YCu4Ag (F-43m): calculated and measured properties

Debye temperature: calculated: r2SCAN 303 K; PBEsol 304 K; PET-OMat-S (machine-learned potential) 260.2 K | lab: 294 K (calorimetric, relaxation calorimetry)